Calculations on Al-site Ir (Ir(Al)) (site 3 of 3) in W-Al compound WAl5 (P6322) (site fraction 1/30) with TM yield an average DOS within approximately ±0.4 eV of the Fermi level of 0.282 states/eV per atom.
Calculations on SrMg2Au (Cmcm) with HSE06 hybrid DFT yield an average DOS within approximately ±0.4 eV of the Fermi level of 0.460 states/eV per atom.
With r2SCAN meta-GGA, we obtain for the Ba-Sr compound BaSr (P63/mmc) an average DOS within approximately ±0.4 eV of the Fermi level of 1.482 states/eV per atom.
Calculations on CuRh2O4 (Fd-3m) with AM05 yield an average DOS within approximately ±0.4 eV of the Fermi level of 0.934 states/eV per atom, a spin polarization ratio near the Fermi energy of -11.14 % and a largest local magnetic moment (spin contribution) of 0.153 μB. In the lab, CuRh2O4 (tetragonally distorted spinel, I41/amd) shows an ordered moment of 0.56 μB (powder, for Cu, 4 K, neutron scattering).
Calculations on neutral antisite Sb on the Te sublattice (Sb(Te)) (next to 3 Sb and 3 Sn) in SnSbTe3 (P-1) (30-site supercell) with rVV10 yield an average DOS within approximately ±0.4 eV of the Fermi level of 0.519 states/eV per atom.
With vdW-DF3-opt2, we obtain for Hf-site Ta (Ta(Hf)) (site 1 of 2) in hafnium indium telluride (Hf2InTe4) (P2/m) (site fraction 1/8) an average DOS within approximately ±0.4 eV of the Fermi level of 0.408 states/eV per atom.
With AM05, we obtain for Zr-site Ta (Ta(Zr)) (6-fold site) in scandium zirconium carbide (Sc2Zr3C4) (C2/m) (site fraction 1/9) an average DOS within approximately ±0.4 eV of the Fermi level of 0.375 states/eV per atom.
With HSE06 hybrid DFT, we obtain for Pd-site Ag (Ag(Pd)) (14-fold site) in Sc-Ir-Pd compound Sc4IrPd3 (P4/mmm) (site fraction 1/12) an average DOS within approximately ±0.4 eV of the Fermi level of 0.468 states/eV per atom.